Simulation summary

At the r2SCAN level, Cd2ZrO4 (cadmium zirconium oxide) [Imma, No. 74] shows a D_calc of 6.311 g/cm³, an average nearest-neighbour interatomic distance of 2.140 angstrom, a unit-cell parameter a of 6.413 angstrom, a cell parameter along the b axis of 6.533 angstrom, a unit-cell edge length c of 9.547 angstrom and a first-shell ⟨d⟩ at the Cd site of 2.273 angstrom. At the r2SCAN level, chalcopyrite-type zinc silicon phosphide ((100) in-plane biaxial strain of -1%) shows a unit-cell edge length c of 10.35 angstrom, a D_calc of 3.459 g/cm³, an average nearest-neighbour interatomic distance of 2.271 angstrom, a minimum distance from Si to its nearest neighbors of 2.244 angstrom, a maximum first-shell Si–neighbour separation r_max of 2.246 angstrom and a relative change in the (100) interplanar spacing of 0.880 %. Experiment gives unstrained ZnSiP2 (I-42d) a = 5.4, c = 10.44 Å and a density of 3.35 g/cm³ (298 K, pycnometry). According to LDA+SOC, Fe2Al3 intermetallic [I4/mmm, No. 139] has a net magnetic moment μ of 0.00 Bohr magnetons per atom. At the PBEsol level, L21 MnFe2Si (+0.75% [001] uniaxial strain) shows a net magnetic moment μ of 0.75 Bohr magnetons per atom. In the lab, unstrained MnFe2Si (Fm-3m) shows a saturation moment per atom of 0.4625 μB (2 K, spontaneous magnetization). At the rev-vdW-DF2 level, Y2RuNiZn intermetallic [Imm2, No. 44] ((001) in-plane biaxial strain of +1%) shows a DOS within ~0.2 eV of EF of 0.694 states/eV per atom. At the HSE06 level, rutile SnO2 [P42/mnm] shows a computed Eg^dir of 2.927 eV and an E − E(Cc) of -380.4 meV atom⁻¹. In the lab, it shows a band gap of 3.59 eV (rutile). At the r2SCAN level, ZrTiPt2Cu2In2 [P-4m2, No. 115] shows a formation energy of -0.60 eV/atom. At the LDA level, Sn2Ge2S3Se [Cm] (-1% biaxial strain in the (001) plane) shows a strain energy of 1.257 meV atom⁻¹ and a mean in-plane normal stress in the tension-positive convention of -0.950 GPa. At the WC level, ZrMoN (zirconium molybdenum nitride) [P4/nmm, No. 129] shows a DOS within ~0.2 eV of EF of 0.431 states/eV per atom. According to HSEsol, ScPd2Zn3 intermetallic [P6/mmm, No. 191] has a computed electronic band gap of 0.00 eV. According to PBEsol, HgSbP [R3m, No. 160] (at the lattice parameters of HgAsP) has an average Sb-site bond length (3 nearest neighbors) of 2.525 angstrom. According to PET-OMat-S (machine-learned potential), Sr2Si3Ge [Pmm2] has a compression modulus of 43 GPa. At the PET-MAD-S 1.6 (machine-learned potential) level, Cd2Mg3S3Se2 [R3m, No. 160] shows a C44 of 16.18 GPa, a Poisson's ratio (Hill) of 0.348, a longitudinal sound velocity vl (polycrystalline) of 4.638 km/s, an isotropic aggregate VS of 2.237 km/s and a θD from the mean sound velocity of 255.8 K. According to TM, K3Co2BiO6 [C2/m] (remark: not the ground state) has a net magnetic moment μ of 0.50 Bohr magnetons per atom. At the r2SCAN level, CaMg5Se6 (calcium magnesium selenide) [C2/m, No. 12] (at 4 GPa) (remark: without LO-TO splitting) shows a top zone-centre optical mode of 336 cm⁻¹. At the PET-OMat-S (machine-learned potential) level, Ti2AuNiAl2 [P-6m2] shows a formation energy of -0.50 eV/atom. At the ωB97X level, InAlN2 [P3m1] (at 2.5 GPa) shows a mean atomic volume of 12.7 Å^3/atom. At the HSEsol level, Cs3RbSe2 [P-4m2] (at 0.5 GPa) shows a computed electronic band gap of 2.53 eV. According to r2SCAN, Hf2GeN4 [I-42d, No. 122] (-2.4% [001] uniaxial strain) has a mean atomic volume of 12.6 Å^3/atom. At the r2SCAN+SOC level, KLiPtF6 (potassium lithium platinum fluoride) [P312, No. 149] shows a mean atomic volume of 15.4 Å^3/atom. At the MACE-MPA-0 (machine-learned potential) level, Ti2NiGa intermetallic [P4/mmm, No. 123] (remark: without LO-TO splitting) shows a top zone-centre optical mode of 243 cm⁻¹. According to HSE06, Ca3Zn [Pm-3m] has a mean atomic volume of 34.0 Å^3/atom. At the SCAN+rVV10 level, Ta5Rh [P4/mmm] (-1% biaxial strain in the (001) plane) shows a DOS within ~0.2 eV of EF of 0.750 states/eV per atom, a strain energy of 3.462 meV atom⁻¹ and a mean in-plane normal stress in the tension-positive convention of -3.195 GPa. At the PBEsol level, InAl3P3Bi [P3m1, No. 156] (remark: without LO-TO splitting) shows a top zone-centre optical mode of 423 cm⁻¹.